According to HSE, monoclinic Ca2O2Cl3 (C2/m) has an incompressibility of 19 GPa. At the GGA-PBEsol level, tetragonal CuAg3Zn4 (P4/mmm) shows an incompressibility of 119 GPa. At the SevenNet-l3i5+D3(BJ) (machine-learned potential) level, rhombohedral Zn2ZrTiO6 (R3) shows an incompressibility of 182 GPa. At the SevenNet-l3i5+D3(BJ) (machine-learned potential) level, trigonal Na6OSe2 (P-3m1) shows an incompressibility of 34 GPa. At the GGA-PBEsol level, monoclinic MgZnCd2S2Se2 (Pm) shows an incompressibility of 58 GPa. At the MACE-MPA-0+D3(BJ) (machine-learned potential) level, rhombohedral NaLa2TaS6 (R3) shows an incompressibility of 42 GPa. At the HSE level, tetragonal BaRhCoSb2 (I-4m2) shows an incompressibility of 58 GPa. According to HSE, tetragonal HfAu2Mg (P4/mmm) has an incompressibility of 98 GPa. At the r²SCAN level, hexagonal ordered In0.5Al0.5O (P6_3/mmc) shows an incompressibility of 169 GPa. At the GGA-PBEsol level, tetragonal SrMoS4 (I4_1/a) shows an incompressibility of 38 GPa. At the HSE03 level, LaFeGa5 (P4/mmm) (remark: not the ground state; doubtful) shows an incompressibility of 86 GPa. At the MACE-MPA-0 (machine-learned potential) level, hexagonal Sc2N (P6_3mc) shows an incompressibility of 94 GPa. According to GGA-PBEsol, trigonal HfZr2VN4 (P3m1) has an incompressibility of 275 GPa. According to BEEF-vdW, tetragonal AuCuIn2Te4 (I-4) has an incompressibility of 38 GPa. At the SevenNet-0 (machine-learned potential) level, triclinic K2TaNb5O16 (P1) shows an incompressibility of 81 GPa. At the GGA-PBEsol level, YOs (P63/mmc) shows an incompressibility of 124 GPa. According to GGA-PBEsol, TiNbGe (I4/mmm) has an incompressibility of 155 GPa. According to GGA-PBEsol, ZrPtNiZn (I-4m2) has an incompressibility of 176 GPa. At the GGA-PBEsol level, ZrRhPdAl (I-4m2) shows an incompressibility of 180 GPa. At the PET-OMat-S+D3(BJ) (machine-learned potential) level, rhombohedral Cs4BeAs2 (R-3m) shows an incompressibility of 13 GPa. At the GGA-PBEsol level, cubic CaCu2In (Fm-3m) shows an incompressibility of 72 GPa. According to PET-OMat-S (machine-learned potential), rhombohedral Zn3Ga2O6 (R3m) has an incompressibility of 150 GPa. According to GGA-PBEsol, tetragonal Li2HgI4 (P-42m) has an incompressibility of 12 GPa. At the GGA-PBEsol level, tetragonal Na2MgSiTe4 (I-42m) shows an incompressibility of 24 GPa. According to GGA-PBEsol, NaCl-type GaSb has an incompressibility of 65 GPa. Experimentally, GaSb (F-43m) has a bulk modulus of 57 GPa. According to Stillinger-Weber (force field), trigonal Cd3Hg3S4Te2 (P3m1) has an incompressibility of 54 GPa. According to PET-OMat-S (machine-learned potential), Sc2SeS (P63/mmc) has an incompressibility of 91 GPa. According to EAM (force field), tetragonal PtNiCu2 (I-4m2) has an incompressibility of 177 GPa. At the PET-OMat-S (machine-learned potential) level, orthorhombic Ta3W6Ti2Nb (Immm) shows an incompressibility of 216 GPa. According to PET-MAD-S 1.6+D3(BJ) (machine-learned potential), monoclinic LiClF2 (C2/m) has an incompressibility of 38 GPa. At the GGA-PBEsol level, HfZrAl2 (Amm2) shows an incompressibility of 118 GPa. At the GGA-PBEsol level, tetragonal Al6P2As3Sb (P-4m2) shows an incompressibility of 73 GPa.